AuCuNiSn in Pmn21 (+1% uniaxial strain along [001]) was studied in DFT-PBEsol, where its D(E) averaged from about 0.2 eV below to about 0.2 eV above EF equals 0.458 states/eV per atom. Within B3LYP, MoSSe in P-6m2, hexagonal (pressurized to 3 GPa) is found to have a theoretical lowest direct band-gap energy E_dir of 1.857 eV. Al7GaN4P4 in Pm, monoclinic was studied in DFT-HSE06 (remark: doubtful: the step to a band edge, which was taken from another method's bands, may not hold here), where its theoretical band-gap energy equals 0.37 eV. Pd in Fm-3m was studied in DFT-r2SCAN, where its bulk modulus equals 189 GPa. As measured, Pd (Fm-3m) has a bulk modulus of 180.8 GPa (300 K). K2SeBr6 in Fm-3m, cubic (-0.5% (001) biaxial strain) was studied in DFT-PBEsol, where its D_calc equals 3.832 g/cm3, its mean nearest-neighbor separation equals 2.803 angstrom, its min. Se–1NN distance equals 2.563 angstrom, its maximum distance from Se to its first-shell neighbors equals 2.566 angstrom and its (001) out-of-plane strain equals 0.513 %. rutile MgF2 in P42/mnm (at 7.5 GPa) was studied in GW (G0W0 from PBE), where its theoretical lowest direct band-gap energy E_dir equals 11.93 eV. Measurements on MgF2 (P42/mnm) at ambient pressure find a band gap of 12.4 eV (reflectance). Within PBE+D3(BJ), Hf2I3Br3 in Pm, monoclinic (remark: doubtful) is found to have a D(E) averaged from about 0.2 eV below to about 0.2 eV above EF of 0.370 states/eV per atom. CrMn2Se3 in C2/m, monoclinic was studied in MACE-MPA-0 (machine-learned potential), where its bulk modulus equals 59 GPa.